Simulation summary

According to EAM (force field), Fe3Co2Pt (P-3m1) (remark: without LO-TO splitting) has a highest optical phonon frequency at Γ of 294 cm-1. According to SevenNet-0 (machine-learned potential), Y2ScMo9 (R-3m) has an E_f of 0.0 eV atom⁻¹. At the AK13 level, bismuth tungstate (Bi2WO6) (C2/m) (-4.5% uniaxial strain along [010]) (remark: doubtful) shows a directional harmonic mean hole mass ⟨1/mh*⟩⁻¹ of 2.792 m₀. According to SevenNet-0 (machine-learned potential), lanthanum lutetium oxide (LaLuO3) (P3m1) has a lowest zone-centre optic mode frequency (negative when imaginary) of 88.93 cm-1. According to BEEF-vdW, Cr2B3 (Cmcm) (+1% uniaxial strain along [010]) has an electronic density of states near the Fermi level (within about 0.2 eV) of 0.657 states/eV per atom, a strain-induced change in total energy of 1.133 meV atom⁻¹ and a tension-positive uniaxial stress of 5.121 GPa. At the GGA-PBEsol level, TiCoCu (I4mm) shows a V/N of 12 Å^3/atom. According to r²SCAN, NaRuS3 (R-3) has an E_f of -0.6 eV atom⁻¹. At the HSE level, MgAl2B6 (P6/mmm) shows an E_f of -0.1 eV atom⁻¹. According to GGA-PBEsol, MnFePt2Ni2 (P2) has an electronic density of states near the Fermi level (within about 0.4 eV) of 1.321 states/eV per atom and a highest spin moment of any atom of 2.910 μB. At the WC level, copper(II) tantalate (CuTa2O6) (Cmmm) (remark: doubtful: it includes the strain energy of another functional's geometry) shows an E_f of -2.4 eV atom⁻¹. At the rMGGAC level, MnPd2 (Fmmm) shows a calculated bandgap of 0.0 eV. According to r²SCAN, IrRu6 (R-3m) has an electronic density of states near the Fermi level (within about 0.2 eV) of 0.993 states/eV per atom. According to N12, Hf2Fe7 (C2/m) has a magnetic moment per atom of 1.5 Bohr magnetons per atom. At the r²SCAN level, NiSiP2 (P-4m2) (+0.5% biaxial strain in the (001) plane) shows a (001) out-of-plane strain of -0.506 %. At the r2SCAN+rVV10 level, silicon monotelluride (SiTe) (Cmc2_1) (started as P21) shows a crystal density of 4.499 g/cc, a mean nearest-neighbour (NN) spacing of 2.454 Å, a lattice parameter a of 3.842 Å, a cell length b of 14.71 Å, a c of 4.066 Å and a min. NN distance for Si of 2.368 Å. According to r²SCAN, Ga4Al3Sb2As5 (Imm2) has a V/N of 25 Å^3/atom. At the GGA-PBEsol level, NbGeC2 (P3m1) (+1% biaxial strain in the (0001) plane) shows an electronic density of states near the Fermi level (within about 0.4 eV) of 0.328 states/eV per atom, a strain-induced change in total energy of 2.693 meV atom⁻¹ and an avg. in-plane stress (+ = tension) of 3.493 GPa. At the HSE level, Rb2MnH4 (I4/mmm) (remark: not the ground state) shows a magnetic moment per atom of 0.7 Bohr magnetons per atom. At the PET-OMat-S (machine-learned potential) level, Co2PtAl4 (C2/m) (R-3m order with 100% unlike pairs) shows a V/N of 14 Å^3/atom. At the r²SCAN level, LiZrPd2 (P6_3/mmc) shows a crystal density of 7.772 g/cc, a mean nearest-neighbour (NN) spacing of 2.621 Å, a lattice parameter a of 4.231 Å, a c of 8.573 Å and a mean distance between the lithium site and the 6 closest atoms of 2.559 Å. At the r²SCAN level, Cu7PtAu (Imm2) (+2.4% biaxial strain in the (100) plane) shows a lattice parameter a of 2.662 Å, a cell length b of 8.091 Å, a c of 10.89 Å, a crystal density of 11.85 g/cc, a mean nearest-neighbour (NN) spacing of 2.562 Å and a shortest center-to-vertex distance in the Au coordination polyhedron of 2.662 Å. According to r2SCAN+D3(BJ), C8H8BrNO2 (P2_1) has a V/N of 10 Å^3/atom. Experimentally, it has a volume of 10.97 Å³/atom (296 K, diffraction). At the vdW-DF-cx level, MnNi5Zn6 (Immm) shows an electronic density of states near the Fermi level (within about 0.4 eV) of 0.443 states/eV per atom, a spin polarisation in the vicinity of the Fermi level of -22.53 % and a highest spin moment of any atom of 3.083 μB. At the PET-OMat-S (machine-learned potential) level, Mg2ZrAu (I4/mmm) shows a Voigt–Reuss–Hill shear modulus of 30.24 GPa, an isotropic Young's modulus in the Voigt–Reuss–Hill (VRH) scheme of 80.25 GPa, an elastic tensor component C11 of 150.1 GPa, an elastic tensor component C12 of 29.97 GPa, an elastic tensor component C13 of 61.63 GPa and an elastic tensor component C33 of 93.55 GPa. At the GGA-PBEsol level, Ag12In3Bi (Im-3m) shows an E_f of 0.0 eV atom⁻¹. At the r2SCAN+rVV10 level, InTi3Bi5 (P6/mmm) (remark: doubtful) shows an electronic density of states near the Fermi level (within about 0.2 eV) of 0.666 states/eV per atom. At the mTASK level, Bi2GeN2O2 (P-3m1) shows a directional harmonic mean hole mass ⟨1/mh*⟩⁻¹ of 1.078 m₀ and a median optical transition energy E_med of 5.797 eV. At the PBE0 level, In4GaPAs4 (Imm2) shows a calculated bandgap of 1.1 eV. According to MACE-MPA-0 (machine-learned potential), Zn2SiAs3 (Cm) has a V/N of 23 Å^3/atom. According to r²SCAN, Zn3Ga2Se6 (R3) (+2% biaxial strain in the (10-10) plane) has a directional harmonic mean hole mass ⟨1/mh*⟩⁻¹ of 0.646 m₀, a strain-induced change in total energy of 5.434 meV atom⁻¹ and an avg. in-plane stress (+ = tension) of 1.880 GPa. According to r2SCAN+D3(BJ), C14H14N4S4 (P-1) has a V/N of 11 Å^3/atom. According to mTASK, BaLaFe4O7 (I-4) has a magnetic moment per atom of 1.3 Bohr magnetons per atom.